Computed values

Ba2SrZn2 (P-3m1); HISS+SOC; volume: 40.2 Å³ per atom
tetragonal Y2RhNi (P4/mmm, no. 123); GGA-PBEsol; volume: 19.0 Å³ per atom
orthorhombic MoSi2 (Cmcm, no. 63); HSE; volume: 13.4 Å³ per atom; vs lab value: MoSi2 (I4/mmm): volume = 13.42 Å³/atom (diffraction)
rhombohedral ZrSi5N8 (R-3m, no. 166); GGA-PBEsol; volume: 9.2 Å³ per atom
rhombohedral CsMgZnBO3Br2 (R3, no. 146); r²SCAN; volume: 25.2 Å³ per atom
CuBSSe (I212121); PET-MAD-S 1.6 (machine-learned potential); volume: 15.4 Å³ per atom
BeTe (P-3m1); rev-vdW-DF2; volume: 23.4 Å³ per atom
tetragonal RbIn4I5 (I4/m, no. 87); r²SCAN; volume: 44.1 Å³ per atom
MgCdZn2S4 (Amm2); vdW-DF2; volume: 23.6 Å³ per atom
tetragonal ordered Sr0.5Ca0.5La2InN (I4/mmm, no. 139); OFR2; volume: 26.1 Å³ per atom
tetragonal CaMgGa3 (I-4m2, no. 119); AM05; volume: 20.4 Å³ per atom
orthorhombic GaBAsSb (I2_12_12_1, no. 24); B3PW91; volume: 20.3 Å³ per atom
orthorhombic CaPtH4 (Immm, no. 71); AM05; volume: 10.5 Å³ per atom
ZrN (P-62m); r2SCAN-L; volume: 13.2 Å³ per atom; vs lab value: ZrN (Fm-3m): volume = 11.99 Å³/atom (diffraction)
cubic Cs3SO4H (P-43m, no. 215); MACE-MPA-0 (machine-learned potential); volume: 24.4 Å³ per atom
cubic ScPdCuSn (F-43m, no. 216); GGA-PBEsol; volume: 16.5 Å³ per atom